## Cu2Ge2STe3 [R3m]
MACE-MPA-0 (machine-learned potential) results
lowest optical phonon frequency at Γ (imaginary shown as negative): -75.47 cm^-1

## Ba2CuAuO4 [P4/mmm]
optB86b-vdW results
average DOS within approximately ±0.2 eV of the Fermi level: 0.762 states/eV per atom
maximum spin magnetic moment on a single atom: 0.000 μ_B

## HfTiRuN3 [No. 107]
WC results
average DOS within approximately ±0.2 eV of the Fermi level: 0.399 states/eV per atom

## In3Ga2P3Sb2 [No. 160], uniaxial ε_[1-100] = +3%, ε⊥ = 0
PET-OMat-S+D3(BJ) (machine-learned potential) results
remark: without LO-TO splitting
top zone-centre optical mode: 338 cm^-1

## Zn4S3Se [No. 25]
HSE06 hybrid DFT results
theoretical bandgap energy: 2.88 eV

## YCd2SbO6 [No. 146]
SevenNet-0 (machine-learned potential) results
GH: 58.44 GPa
Young's modulus (Voigt–Reuss–Hill average): 154.4 GPa
C11: 244.4 GPa
C12: 126.9 GPa
C13: 101.1 GPa
C33: 177.2 GPa

## Ca2MgN2 [No. 9]
r2SCAN meta-GGA results
highest Gamma-point phonon wavenumber of the calculated cell: 512.1 cm^-1
mixing energy relative to Ca3N2 and Mg3N2 in the R-3c structure: 56.26 meV atom⁻¹

## NaRuF6 [R-3], +1% biaxial strain in the (0001) plane, other dimensions held
r2SCAN+rVV10 results
maximum spin magnetic moment on a single atom: 2.188 μ_B

## W3Mo5 [No. 115]
DFT (PBEsol) results
incompressibility: 298 GPa

## SnSi4C5 [No. 156]
DFT-LDA results
CBM effective mass: 0.34 mₑ

## Bi2O2Se (bismuth oxyselenide) [No. 139], +1% strain applied along the [100] axis
r2SCAN meta-GGA results
strain energy: 0.759 meV atom⁻¹
uniaxial stress σ (positive in tension): 1.289 GPa

## SrZn5 [No. 191]
r2SCAN+rVV10+SOC results
heat of formation: -0.23 eV/atom

## Mg3WAs3 [Cmcm]
DFT (PBEsol) results
remark: without LO-TO splitting
top zone-centre optical mode: 309 cm^-1

## Li2Ba2ZrS5 [C2/m]
BEEF-vdW results
heat of formation: -1.87 eV/atom

## PtAg2 [No. 63]
DFT (PBEsol) results
V/N: 16.0 A^3/atom

## SnGeSi2O8 [No. 35]
HSE06 hybrid DFT results
remark: without LO-TO splitting
top zone-centre optical mode: 905 cm^-1

## ZrVSn [No. 139]
r2SCAN+SOC results
V/N: 19.6 A^3/atom

## Ir3PtGe4 [No. 123]
DFT (PBEsol) results
heat of formation: -0.04 eV/atom

## Mg3CdTe4 [No. 215]
r2SCAN meta-GGA results
average high-frequency dielectric constant: 5.484
directionally averaged long-wavelength refractive index: 2.342
linear birefringence (e-ray index minus o-ray index): 0.000

## Ga4SiGe3O14 [No. 166]
DFT (PBEsol) results
V/N: 9.4 A^3/atom

## TiNb2Fe2Pd [No. 107]
r2SCAN meta-GGA results
remark: doubtful: the cells may be in different spin or electronic states, so their differences needn't come from the stated change
mixing energy relative to Ti3Fe2Pd and Nb3Fe2Pd in the P4/mmm structure: 36.19 meV atom⁻¹

## CaCu2Si [No. 166]
r2SCAN meta-GGA results
V/N: 17.9 A^3/atom

## BaCa4Te5 [C2/m], -3% biaxial strain in the (001) plane
r2SCAN meta-GGA results
remark: without LO-TO splitting
top zone-centre optical mode: 209 cm^-1

## MgZnTe2 [No. 115], +1.5% biaxial strain in (100), no Poisson relaxation
DFT (PBEsol) results
lowest optical phonon frequency at Γ (imaginary shown as negative): 53.03 cm^-1

## V2W3N5 [No. 187]
DFT (PBEsol) results
C33: 838.4 GPa
C44: 194.4 GPa
Poisson's ratio (Hill): 0.242
longitudinal sound speed in the polycrystalline material: 7.395 km s⁻¹
shear sound speed (polycrystalline): 4.312 km s⁻¹
Debye temperature from elastic wave velocities: 674.2 K

## SrCu2F6 [P-31m], on the lattice of SrNi2F6
DFT (PBEsol) results
maximum spin magnetic moment on a single atom: 0.744 μ_B

## Zn4HgTe5 [R3m]
MACE-MPA-0 (machine-learned potential) results
V/N: 31.2 A^3/atom

## Ba2LaRuO6 [P-1], at 4 GPa
HSE06 hybrid DFT results
remark: not the ground state
maximum spin magnetic moment on a single atom: 1.867 μ_B
experimental value: Ba2LaRuO6 (P-1) at ambient pressure: ordered moment = 1.96 μB (powder, for Ru, neutron diffraction)

## RaAlInBr6 [No. 146]
HSE06+D3(BJ) results
theoretical bandgap energy: 4.14 eV

## Ta2BeCo3 [No. 166]
MACE-MPA-0 (machine-learned potential) results
lowest optical phonon frequency at Γ (imaginary shown as negative): 71.73 cm^-1

## Sc3In3GaN7 [No. 160]
r2SCAN+rVV10 results
remark: doubtful: it includes the strain energy of another functional's geometry
heat of formation: -0.98 eV/atom

## LiO [P42/mnm]
HSE06 hybrid DFT results
theoretical minimum direct energy gap: 5.905 eV
experimental value: LiO (P63/mmc): optical gap = 3.0 eV (powder, 295 K, UV/Vis diffuse reflectance)